Calculated properties

| compound | space group | theory | result | expt. |
|---|---|---|---|---|
| AlSeCl7 | P1, triclinic | r²SCAN+rVV10 | calculated Eg 3.2 eV | - |
| Ag3F8 | P-1, triclinic | r2SCAN | calculated Eg 0.7 eV | - |
| CaTi2N2Cl4 | C2/m, monoclinic | G₀W₀@r²SCAN, before the exciton | calculated G0W0 band gap without excitonic effects 3.68 eV | - |
| BaAgSn | P-6m2, hexagonal | r2SCAN | ΔHf -0.5 eV atom⁻¹ | - |
| BaBiO2Cl | Cmcm, orthorhombic | r²SCAN+rVV10 | calculated min. direct gap 3.72 eV | band gap 3.71 eV (powder, UV-vis diffuse reflectance) |
| LaCo12B6 | R-3m, rhombohedral | r2SCAN | maximum local moment m_max 1.35 μB; magnetization 0.59 T; Fermi-level spin polarization magnitude 26 % | ordered moment 0.55 μB (for Co, 2 K, 18g site, conical structure, neutron diffraction), saturation moment per atom 0.285 μB (5 K, at 5 T) |
| Sr5Co2Fe2O11 | Aea2, orthorhombic | r²SCAN+U | ΔHf -2.3 eV atom⁻¹ | - |
| NaIn2GaF6 | Fm-3m, cubic | r2SCAN | K0 51 GPa | - |
| AcPtGe | P63/mmc, hexagonal | r2SCAN | density 11.07 g/cm3; formation energy with respect to competing phases 30 meV atom⁻¹; cohesive energy 5.50 eV atom⁻¹; total DOS at the Fermi energy 0.93 per eV per atom | - |
| K2P4O11 | Pba2 | r2SCAN | V/N 15 Å³ per atom | - |
| InIrF6 | R-3, rhombohedral | HSE06 | calculated min. direct gap 3.79 eV | - |
| Pt4Se3Cl2 | C2/c, monoclinic | r²SCAN+rVV10 | V/N 22 Å³ per atom | - |